Simulation summary

diamond-cubic Ge, at 3 GPa
functional: PET-OMAD-S (machine-learned potential)
isotropic shear modulus μ (Hill approximation): 40.22 GPa
Hill-averaged Young's modulus: 102.8 GPa
C11: 115.4 GPa
C12: 58.36 GPa
C44: 50.63 GPa
VRH Poisson's ratio: 0.279
expt.: Ge (Fd-3m): shear modulus 54.5 GPa (isotropic aggregate from single-crystal elastic data); Ge (Fd-3m) at ambient pressure: Young's modulus 128 GPa, C11 128.9 GPa (single crystal, 300 K), C12 49.4 GPa (298 K), Poisson's ratio 0.207 (isotropic average of measured elastic constants); Ge (cubic, Fd-3m) at ambient pressure: C44 66.7 GPa (single crystal)

PbTiO₃ (space group #99)
functional: PBEsol
isotropic shear modulus μ (Hill approximation): 48.45 GPa
Hill-averaged Young's modulus: 122.2 GPa
C11: 253.4 GPa
C12: 107.5 GPa
C13: 77.77 GPa
expt.: Young's modulus 81 GPa (298 K), C11 235 GPa (perovskite, 300 K, Brillouin scattering), C12 90 GPa (tetragonal), C13 99 GPa (single crystal, Brillouin scattering)

L12 ZrAl₃ (space group #221)
functional: PET-OMAD-S (machine-learned potential)
isotropic shear modulus μ (Hill approximation): 58.13 GPa
Hill-averaged Young's modulus: 145.0 GPa
C11: 154.5 GPa
C12: 65.89 GPa
C44: 69.73 GPa
VRH Poisson's ratio: 0.247
expt.: ZrAl3 (I4/mmm): Young's modulus 200 GPa (295 K, Berkovich nanoindentation), Poisson's ratio 0.19 (single crystal)

FeSi-type RuSi (space group P213)
functional: PBEsol
isotropic shear modulus μ (Hill approximation): 111.0 GPa
Hill-averaged Young's modulus: 287.1 GPa
C11: 331.5 GPa
C12: 181.2 GPa
C44: 144.3 GPa

VNbC (space group P3m1), on the lattice of TaNbC
functional: PET-OMAD-S (machine-learned potential)
isotropic shear modulus μ (Hill approximation): 50.51 GPa
Hill-averaged Young's modulus: 132.9 GPa
C11: 266.4 GPa
C12: 60.07 GPa
C13: 54.69 GPa
C33: 216.9 GPa

KO₃Br (space group #160)
functional: PET-OMAD-S (machine-learned potential)
isotropic shear modulus μ (Hill approximation): 14.42 GPa
Hill-averaged Young's modulus: 34.12 GPa
C11: 46.75 GPa
C12: 13.65 GPa
C13: 9.51 GPa
C33: 19.22 GPa

AlGaSb₂ (space group #115)
functional: PET-OMAD-S (machine-learned potential)
isotropic shear modulus μ (Hill approximation): 27.75 GPa
Hill-averaged Young's modulus: 69.75 GPa
highest Gamma-point phonon wavenumber of the calculated cell: 321.7 1/cm
mixing enthalpy with respect to F4̄3m GaSb and F4̄3m AlSb: 3.840 meV atom⁻¹
VRH Poisson's ratio: 0.257
polycrystalline longitudinal elastic wave velocity vl: 4.161 km/s

TaSi₂C₃ (space group #119)
functional: PET-OMAD-S (machine-learned potential)
isotropic shear modulus μ (Hill approximation): 81.58 GPa
Hill-averaged Young's modulus: 216.3 GPa
C11: 383.2 GPa
C12: 77.82 GPa
C13: 151.1 GPa
C33: 335.8 GPa

PbF2 (space group Fm-3m)
functional: PBEsol
isotropic shear modulus μ (Hill approximation): 24.13 GPa
Hill-averaged Young's modulus: 65.58 GPa
C11: 113.2 GPa
C12: 59.45 GPa
C44: 22.46 GPa
expt.: shear modulus 22.97 GPa (fluorite, 300 K, Hill average of single-crystal elastic constants, ultrasonic pulse), Young's modulus 60.6 GPa (β), C11 88.8 GPa (cubic, single crystal, 300 K), C12 47.2 GPa (fluorite, single crystal), C44 24.52 GPa (cubic, single crystal)

antifluorite Li₂Te, at 4.5 GPa
functional: PBEsol
isotropic shear modulus μ (Hill approximation): 21.24 GPa
Hill-averaged Young's modulus: 54.87 GPa
C11: 65.55 GPa
C12: 33.05 GPa
C44: 25.42 GPa

CsBr (space group #221), on the lattice of CsCl
functional: r²SCAN
isotropic shear modulus μ (Hill approximation): 15.44 GPa
Hill-averaged Young's modulus: 39.49 GPa
C11: 46.23 GPa
C12: 21.49 GPa
C44: 17.91 GPa
expt.: CsBr (Pm-3m): C11 34.4 GPa (at 4.2 K, on a single crystal), C12 10.3 GPa (at 4.2 K, on a single crystal); unstrained CsBr (CsCl structure, Pm-3m): Young's modulus 22.39 GPa (polycrystal, 298 K, Voigt-Reuss-Hill average of single-crystal constants, from single-crystal elastic constants); unstrained CsBr (cubic, Pm-3m): shear modulus 8.8 GPa (293 K, polycrystal average from single-crystal data)

zincblende BP (space group #216), +2.4% uniaxial strain along [111]
functional: PBEsol
isotropic shear modulus μ (Hill approximation): 158.7 GPa
Hill-averaged Young's modulus: 355.9 GPa
elastic strain energy: 8.164 meV atom⁻¹
σ_uniaxial (tensile > 0): 9.348 GPa
VRH Poisson's ratio: 0.122
expt.: unstrained BP (F-43m): shear modulus 136 GPa, Young's modulus 324 GPa, Poisson's ratio 0.19

Ga3NAs2 (space group I-4m2)
functional: PBEsol
isotropic shear modulus μ (Hill approximation): 47.83 GPa
Hill-averaged Young's modulus: 122.0 GPa
C11: 162.4 GPa
C12: 48.87 GPa
C13: 66.22 GPa
C33: 127.3 GPa

stannite Cu₂CdSiTe₄ (space group #121)
functional: PBEsol
isotropic shear modulus μ (Hill approximation): 22.82 GPa
Hill-averaged Young's modulus: 60.27 GPa
C11: 75.99 GPa
C12: 46.79 GPa
C13: 46.31 GPa

scheelite-type NaO₄I (space group #88)
functional: PBEsol
isotropic shear modulus μ (Hill approximation): 15.70 GPa
Hill-averaged Young's modulus: 40.23 GPa
C11: 56.29 GPa
C12: 19.02 GPa
C13: 18.94 GPa

rocksalt NaH
functional: PET-OMAD-S (machine-learned potential)
isotropic shear modulus μ (Hill approximation): 18.23 GPa
Hill-averaged Young's modulus: 42.99 GPa
C11: 45.46 GPa
C12: 10.75 GPa
C44: 18.84 GPa
VRH Poisson's ratio: 0.179